The (010) surface of Hf3TiN2 (space group Amm2) (7.5 Å film) was studied in revPBE (remark: doubtful: it includes the strain energy of another functional's geometry), where its surface energy equals 2.36 J/m².

Within PBEsol, a H_i^0 center in Si3Ge2Sn (space group P3m1) (24-atom simulation cell) (remark: doubtful) is found to have a net spin moment of the cell of 0.196 μB and a largest spin moment on one atom of 0.012 μB.

Within HSE06@PBE, H2CdO2 (space group Cm) is found to have a calculated widest gap near the Fermi level of 3.291 eV and a calculated gap between filled and empty levels of 3.291 eV. Measurements on H2CdO2 (P-3m1) find a band gap of 4.45 eV (nanostructure, 40 nm, optical absorption).

Within PBE, VTiSi4 (space group F222) is found to have a volume of 13.4 Å³ per atom.